First-principles data

formula & space group & case & observed & method & remark & formation energy from the elements [eV/atom] \\
\hline
PdRb$_2$Te$_2$ & Immm & - & - & LDA & - & -0.82 \\
Ta$_2$LiNaO$_6$ & R3 & - & - & PBEsol & - & -2.69 \\
ordered Sn$_{0.75}$Si$_{0.25}$O$_2$ & R-3 & - & - & r2SCAN & doubtful: it includes the strain energy of another functional's geometry & -2.00 \\
InS & P6$_3$/mmc & sheet, 1L & - & SevenNet-l3i5 (machine-learned potential) & doubtful: it includes the strain energy of another functional's geometry & -0.55 \\
GeSiO4 & C2 & - & - & PBEsol & - & -2.25 \\
ZrTiO4 & Pc & - & ZrTiO4 (alloy, Pbcn): formation enthalpy -2024 kJ/mol (298.15 K, oxide-melt solution calorimetry) & PBE & - & -3.22 \\
TiW4 & C2/m & - & - & PBE & - & -0.06 \\
AuPtBa$_2$As$_2$ & P-6m2 & - & - & PET-MAD-S 1.6 (machine-learned potential) & - & -1.10 \\
ordered Rb$_{0.25}$K$_{0.75}$Bi$_2$ & P-4m2 & - & - & PET-MAD-S 1.6 (machine-learned potential) & - & -0.36 \\
HfTiSi4 & Amm2 & - & - & PBEsol & - & -0.65 \\
PtIrSi$_2$ & Pmc2$_1$ & - & - & PBEsol & - & -0.79 \\
MnCdTe$_2$ & P-3m1 & - & - & MACE-MPA-0 (machine-learned potential) & not the ground state & -0.22 \\
Li$_2$GeO$_3$ & Cmc2$_1$ & - & - & LAK & doubtful: it includes the strain energy of another functional's geometry & -2.17 \\
Sc$_3$GaB$_5$Al$_3$N$_{12}$ & P31m & - & - & MACE-MPA-0 (machine-learned potential) & - & -0.91 \\
AlGa$_2$InP$_4$ & Amm2 & - & - & SCAN & doubtful: it includes the strain energy of another functional's geometry & -0.48 \\
PbGa2GeTe2 & C2/m & - & - & PET-MAD-S 1.6 (machine-learned potential) & doubtful: it includes the strain energy of another functional's geometry & -0.21 \\